DFT results

Q: What does rVV10 give for a two-dimensional (2D) nanosheet of rhombohedral zirconium disulphide (ZrS<sub>2</sub>) (R-3m) (3-layer slab)?
A: The electron affinity (EA) is 5.53 eV.

Q: What does N12-SX give for the (110) surface of IrSnSe (P21/c) (8.6 Å film)?
A: The WF is 5.07 eV.

Task: estimate the DFT (r2SCAN) result for the (010) face of monoclinic iridium monosilicide (IrSi) (P2<sub>1</sub>/c) (slab thickness = 6.8 Å).
Answer: average nearest-neighbor distance 2.368 angstrom, slab thickness between the outermost nuclei 5.087 angstrom and smallest interatomic separation 2.303 angstrom

Q: What does DFT (r2SCAN) give for SrCuAs (I41md)?
A: The cell parameter a is 4.278 angstrom and the c-axis length is 14.64 angstrom.

Q: What does TPSS give for the orthorhombic Cd2 Hg1 S2 Te1(100) surface (Imm2) (slab thickness = 12.9 Å)?
A: The theoretical band gap is 1.21 eV.

Task: estimate the rVV10 result for a two-dimensional (2D) nanosheet of monoclinic Ir1 Pt2 S6 (C2/m) (2-layer slab).
Answer: cleavage energy 0.50 J m⁻²

Task: estimate the MACE-MPA-0 (machine-learned potential) result for monoclinic Al1 Ge4 Pb2 Sn1 Ti8 (C2/m).
Answer: B<sub>0</sub> 88 GPa

Task: estimate the PBEsol+DMFT result for orthorhombic divanadium phosphide (V<sub>2</sub>P) (Pnma).
Answer: largest persistent d-electron local moment in the paramagnet 0.212 Bohr magnetons and max. instantaneous d moment 1.868 Bohr magnetons

Task: estimate the DFT (r2SCAN) result for the Sb<sub>Ge</sub> defect (site 8 of 11) in monoclinic Ge11 Si5 (Cm) (substituted fraction x = 1/33).
Answer: substitution energy 1.17 eV

Q: What does DFT (PBEsol) give for cubic zinc dioxide (ZnO<sub>2</sub>) (Pa-3)?
A: The theoretical band gap is 2.15 eV.
Experimentally, ZnO2 (Pa-3) has a band gap of 4.6 eV (nanostructure, optical absorption).

Q: What does SCAN give for a neutral Ga-on-Sb antisite (site 5 of 6) in InGa4AlSb6 (Pm) (24-atom cell, from the pure elements) (remark: doubtful: it includes the strain energy of another functional's geometry)?
A: The ΔE<sub>f</sub> is 1.11 eV.

Q: What does DFT (PBEsol) give for Ca2Zn2AsPH2 (Cm)?
A: The cell volume per atom is 16.8 Å^3/atom.